Computed values

## orthorhombic Bi2WO6 in Aea2
r²SCAN+rVV10 results
mean atomic volume: 13.6 Å3/atom
measured: Bi2WO6 (Pca21): volume = 13.53 Å³/atom (296 K, diffraction)

## tetragonal CaZrIr4Si4 in P4/mmm
r2SCAN meta-GGA results
mean atomic volume: 16.0 Å3/atom

## monoclinic NiMo2O7 in C2
r²SCAN+U results
mean atomic volume: 14.8 Å3/atom

## tetragonal LaFeNiGe2 in I-4m2
r2SCAN meta-GGA results
mean atomic volume: 17.8 Å3/atom

## Ce2Au2ZnGe in Pmc21
r2SCAN meta-GGA results
mean atomic volume: 22.5 Å3/atom

## hexagonal ScPt6Be3 in P6_3mc
r2SCAN meta-GGA results
mean atomic volume: 13.8 Å3/atom

## Na2IrO4 in P2/c
r2SCAN meta-GGA results
mean atomic volume: 14.6 Å3/atom

## monoclinic Ni3MoO6 in C2
r²SCAN+U results
mean atomic volume: 11.0 Å3/atom